TiNbRu2, thin (110)-oriented layer, about 9 Å thick by DFT (PBE) => work function Φ 4.42 eV
alpha-SnS, neutral Li_i center, 32-atom cell by DFT (LDA) => calculated largest energy gap near the Fermi level 0.851 eV, calculated ε(lowest unoccupied) − ε(highest occupied) 0.000 eV [experimental value: undoped SnS (Pnma): band gap = 1.08 eV (300 K, optical absorption)]
CsO [Immm] by RPBE => volume 29.9 Å3/atom [experimental value: volume = 26.11 Å³/atom (diffraction)]
Be2BiI [No. 156] by DFT (PBE) (remark: doubtful: it includes the strain energy of another functional's geometry) => formation energy per atom 0.25 eV/atom
ZrMoN2 [No. 187], (11-20) surface, 8.8 Å film by DFT (PBE) => density of states within about 0.2 eV of the Fermi energy 0.499 states/eV per atom
MoSeTe [No. 186] by PBE+D3(BJ) => bulk modulus B0 53 GPa
In2GaTe3 [No. 71] by DFT (PBE) => cell length a 4.358 Å, unit-cell edge length b 6.232 Å, length of lattice vector c 13.03 Å, ρ_calc 6.401 g/cm^3, avg. NN distance rNN 3.067 Å, closest atom–atom distance 3.041 Å
PtCu2Al2, thin (001)-oriented layer, about 13 Å thick ({110} on the underlying tetragonal axes) by DFT (PBE) => density of states within about 0.2 eV of the Fermi energy 0.294 states/eV per atom
cubic CdTe, (110) surface, 6.9 Å film by HSE06@PBE => calculated band gap Eg 2.22 eV [experimental value: bulk CdTe (cubic, F-43m): band gap = 1.44 eV (direct)]
wurtzite AlN [No. 186] by HSE06@PBE => calculated direct band gap 5.321 eV [experimental value: band gap = 6.28 eV]
ordered In0.5Ga0.5Se [No. 6], two-dimensional crystal, 1 layer by DFT (LDA) (remark: doubtful: it includes the strain energy of another functional's geometry) => formation energy per atom -0.47 eV/atom
antifluorite Ir2P, C_P center, 1 in 8 by DFT (PBEsol) => density of states within about 0.4 eV of the Fermi energy 0.368 states/eV per atom
LaAgAl3 [No. 107], Si_Al center (5-fold site), 1 in 27 by MACE-MPA-0 (machine-learned potential) => ΔE_sub -0.21 eV
ordered In0.5Ga0.5N [No. 156], (11-20) surface, 5.0 Å film by HSE06@PBE => VBM depth below vacuum 6.05 eV
alpha-GeSe, two-dimensional crystal, 1 layer by DFT (LDA) => VBM depth below vacuum 4.38 eV [experimental value: GeSe (orthorhombic layered, Pnma): ionisation energy = 5.48 eV (XPS)]
TiHfCN [No. 160], (11-20) surface, 6.3 Å film by vdW-DF-cx (remark: doubtful: it includes the strain energy of another functional's geometry) => surface energy per unit area 3.65 J/m2